Calculated properties

At the PET-OMAD-S+D3(BJ) (machine-learned potential) level, InGaSeTe (R3m) (remark: without LO-TO splitting) shows a maximum zone-center phonon frequency (no LO-TO splitting) of 257 1/cm.
At the PET-OMAD-S (machine-learned potential) level, HfTi2V3N6 (C2/m) (remark: without LO-TO splitting) shows a maximum zone-center phonon frequency (no LO-TO splitting) of 644 1/cm.
According to DFT-PBEsol, FeSi-type RuSi (P213) (+2% biaxial strain in the (001) plane) (remark: without LO-TO splitting) has a maximum zone-center phonon frequency (no LO-TO splitting) of 442 1/cm.
According to MACE-MPA-0 (machine-learned potential), CrWO6 (P4/mmm) (remark: without LO-TO splitting) has a maximum zone-center phonon frequency (no LO-TO splitting) of 700 1/cm.
At the PET-OMat-S (machine-learned potential) level, In3Ga2AlSb6 (C2) (remark: without LO-TO splitting) shows a maximum zone-center phonon frequency (no LO-TO splitting) of 277 1/cm.
At the vdW-DF level, rock-salt ZrN (Fm-3m) (remark: without LO-TO splitting) shows a maximum zone-center phonon frequency (no LO-TO splitting) of 458 1/cm.
In experiments on Si0.5Ge0.5 (diamond-type random alloy, Fd-3m), the highest zone-centre phonon is 490 cm⁻¹ (film, 300 K, Raman scattering). According to MACE-MPA-0 (machine-learned potential), zinc blende SiGe (F-43m) (remark: without LO-TO splitting) has a maximum zone-center phonon frequency (no LO-TO splitting) of 316 1/cm.
At the PET-OMat-S (machine-learned potential) level, hexagonal ReB2 (P63/mmc) (+2% [1-100] uniaxial strain, lateral dimensions fixed) (remark: without LO-TO splitting) shows a maximum zone-center phonon frequency (no LO-TO splitting) of 761 1/cm.
According to PET-OMat-S (machine-learned potential), Al3Cu2Ru5 (P2/m) (remark: without LO-TO splitting) has a maximum zone-center phonon frequency (no LO-TO splitting) of 334 1/cm.
According to SevenNet-l3i5 (machine-learned potential), SnTi3 (Pm-3m) (uniaxial [001] strain of +0.75%) (remark: without LO-TO splitting) has a maximum zone-center phonon frequency (no LO-TO splitting) of 187 1/cm.
According to PET-OMat-S (machine-learned potential), In4AsSb3 (P-43m) (remark: without LO-TO splitting) has a maximum zone-center phonon frequency (no LO-TO splitting) of 180 1/cm.
At the PET-OMat-S (machine-learned potential) level, Ni6PtCo (P4/mmm) (remark: without LO-TO splitting) shows a maximum zone-center phonon frequency (no LO-TO splitting) of 270 1/cm.
Measurements on unstrained Si (Fd-3m) find a highest zone-centre phonon of 520 cm⁻¹ (Raman scattering). According to DFT-PBE, Si-XII (under biaxial strain of -1% in the (0001) plane) (remark: without LO-TO splitting) has a maximum zone-center phonon frequency (no LO-TO splitting) of 482 1/cm.
At the PBEsol+D3 level, CdCsI2Br (Pmmm) (remark: without LO-TO splitting) shows a maximum zone-center phonon frequency (no LO-TO splitting) of 166 1/cm.
According to PET-MAD-S 1.6 (machine-learned potential), Mg4SiGe (R-3m) (+0.8% biaxial strain in the (0001) plane) (remark: without LO-TO splitting) has a maximum zone-center phonon frequency (no LO-TO splitting) of 295 1/cm.
According to PET-OMat-S (machine-learned potential), Ni5Mn3 (Im-3m) (remark: without LO-TO splitting) has a maximum zone-center phonon frequency (no LO-TO splitting) of 288 1/cm.